DFT results

Q: What does PET-OMat-S (machine-learned potential) give for A15 Ta3Au in Pm-3n, No. 223?
A: The formation energy is -0.06 eV per atom.

Q: What does MACE-MPA-0 (machine-learned potential) give for WN in Fm-3m?
A: The formation energy is 0.18 eV per atom.
Experimentally, WN (phase not stated) has a formation enthalpy of -24 kJ/mol.

Q: What does SCAN give for ordered Mg0.25Zn0.75O in Amm2, No. 38 (-1.2% biaxial strain parallel to (010))?
A: The harmonic mean of the directional hole effective masses is 0.711 m_e.

Task: estimate the PBE0@PBE result for Cs2TeI6 in Fm-3m, No. 225.
Answer: calculated bandgap energy 2.42 eV
Experiment gives it an optical gap of 1.59 eV (UV-vis reflectance).

Task: estimate the DFT-PBE result for hexagonal CsMgCl3 (-0.5% biaxial strain parallel to (0001)).
Answer: electron band mass 0.38 m_e

Task: estimate the SevenNet-l3i5 (machine-learned potential) result for ordered Ge0.875Sn0.125 in P3m1, No. 156 (remark: without LO-TO splitting).
Answer: highest phonon wavenumber at q = 0 (without LO–TO splitting) 226 1/cm
When Ge0.875Sn0.125 (alloy, diamond cubic, biaxially strained, Fd-3m) is measured, the highest zone-centre phonon is 295 cm⁻¹ (film, 125 K, Raman spectroscopy).

Q: What does DFT-PBEsol give for PtCdS2 in P4/mmm?
A: The bulk modulus B is 122 GPa.

Q: What does DFT-PBEsol give for CuHg3 intermetallic in P6_3/mmc, No. 194?
A: The calculated density is 14.37 g/cm³, the mean NN distance is 2.819 Å, the lattice parameter a is 6.316 Å, the c is 4.452 Å and the shortest distance between mercury and a neighbouring atom is 2.819 Å.

Task: estimate the SevenNet-0 (machine-learned potential) result for zinc-blende GaSb in F-43m (+3% biaxial strain in the (001) plane) (remark: without LO-TO splitting).
Answer: highest phonon wavenumber at q = 0 (without LO–TO splitting) 176 1/cm
As measured, GaSb (F-43m) has a highest zone-centre phonon of 226 cm⁻¹ (by Raman scattering, on a bulk sample).

Task: estimate the LAK result for NiO in R-3m.
Answer: max. atomic spin moment m_s 1.585 μ_B
When NiO (R-3m) is measured, the ordered moment is 1.8 μB (NaCl type, rhombohedrally distorted, for Ni).

Task: estimate the DFT (r2SCAN) result for Ga2Al2N3Sb in Pm.
Answer: density of states within about 0.2 eV of the Fermi energy 0.088 states/eV per atom

Q: What does DFT-PBEsol give for Mn3InN (manganese indium nitride) in Pm-3m, No. 221?
A: The total magnetic moment per atom is 0.65 μB per atom.
As measured, Mn3InN (Pm-3m) has a saturation moment per atom of 0.618 μB (perovskite, ferromagnetic, per Mn atom).

Q: What does r²SCAN+rVV10 give for Sc4InBN6 in P3m1?
A: The volume is 13.3 Å³ per atom.

Task: estimate the DFT-PBEsol result for delafossite PtCoO2.
Answer: volume 10.1 Å³ per atom

Q: What does DFT-PBEsol give for Lu2InGaO6 (lutetium indium gallium oxide) in P-3m1, No. 164?
A: The electron band mass is 0.22 m_e.

Q: What does DFT-PBE give for Cs2PtCl6 (cesium platinum chloride) in Fm-3m, No. 225 (+0.75% uniaxial deformation along [001])?
A: The volume is 33.1 Å³ per atom.
As measured, unstrained Cs2PtCl6 (Fm-3m) has a volume of 29.35 Å³/atom (diffraction).

Q: What does PBE+U give for Cd2MnGeO5 in P4/nmm?
A: The formation energy is -1.79 eV per atom.

Q: What does DFT-PBE give for KMgCO3F in P-6m2, No. 187?
A: The volume is 12.9 Å³ per atom.

Q: What does DFT (LDA) give for NbMoSSe3 in P3m1, No. 156?
A: The density of states within about 0.2 eV of the Fermi energy is 0.451 states/eV per atom.

Task: estimate the DFT-PBE result for ordered Hf0.75Ti0.25N in I4/mmm, No. 139 (+1.2% biaxial strain parallel to (001)).
Answer: lattice parameter a 4.536 Å, c 8.907 Å, calculated density 11.59 g/cm³, mean NN distance 2.226 Å, shortest N–neighbor distance in the first coordination shell 2.222 Å and largest N–ligand distance in the first coordination shell 2.268 Å

Task: estimate the DFT-PBEsol result for TaNb7C8 in P2/m (+2% biaxial strain in the (001) plane).
Answer: lattice parameter a 5.559 Å, unit-cell parameter b 3.205 Å, c 10.29 Å, calculated density 8.533 g/cm³, mean NN distance 2.239 Å and shortest Nb–neighbor distance in the first coordination shell 2.240 Å

Q: What does DFT-PBEsol give for ordered HgSe0.5Te0.5 in R-3m, No. 166 (under 1.5 GPa)?
A: The calculated bandgap energy is 0.00 eV.

Q: What does SevenNet-l3i5 (machine-learned potential) give for Mo2HfCN2 in I4/mmm, No. 139?
A: The formation energy is -0.54 eV per atom.

Task: estimate the DFT-PBE result for InAlAsSb in Pm.
Answer: formation energy -0.21 eV per atom

Q: What does revPBE give for L10 PdFe?
A: The total magnetic moment per atom is 1.62 μB per atom.
As measured, Fe0.5Pd0.5 (alloy, Fm-3m) has a saturation moment per atom of 1.586 μB.

Q: What does hybrid DFT (HSE06) give for ordered MgSe0.5Te0.5 in R3m, No. 160?
A: The calculated bandgap energy is 2.60 eV.

Q: What does hybrid DFT (HSE06) give for cubic perovskite BaTiO3 (+1.6% biaxial strain parallel to (001))?
A: The calculated smallest valence-to-conduction band gap at the same k-point is 3.095 eV.
As measured, unstrained BaTiO3 (Pm-3m) has a band gap of 3.41 eV (thermal gap from high-temperature equilibrium conductivity (above 600 C), conductivity minimum vs PO2).

Task: estimate the DFT (r2SCAN) result for TiMoN (titanium molybdenum nitride) in I-4m2, No. 119 (+1.6% biaxial strain parallel to (001)).
Answer: lattice parameter a 4.314 Å, c 7.817 Å, calculated density 7.207 g/cm³, mean NN distance 2.072 Å, shortest Mo–neighbor distance in the first coordination shell 2.075 Å and largest Mo–ligand distance in the first coordination shell 2.160 Å

Q: What does MACE-MPA-0 (machine-learned potential) give for Nb3RuN4 (niobium ruthenium nitride) in P3m1, No. 156 (-0.75% biaxial strain parallel to (0001)) (remark: doubtful: it relaxed to a cell whose proportions differ from the given one's by over 8%)?
A: The volume is 11.3 Å³ per atom.

Task: estimate the DFT-PBE result for NiCu2Al in Cmmm (-3% biaxial strain in the (010) plane).
Answer: lattice parameter a 4.932 Å, unit-cell parameter b 7.452 Å, c 2.635 Å, calculated density 7.298 g/cm³, mean NN distance 2.466 Å and shortest Al–neighbor distance in the first coordination shell 2.466 Å

Task: estimate the DFT-PBE result for Ti3Co3Ge2Si in P-6, No. 174 (+1.5% biaxial strain parallel to (10-10)).
Answer: calculated bandgap energy 0.00 eV

Task: estimate the SevenNet-l3i5 (machine-learned potential) result for HfTi3O8 in I-42m.
Answer: volume 10.4 Å³ per atom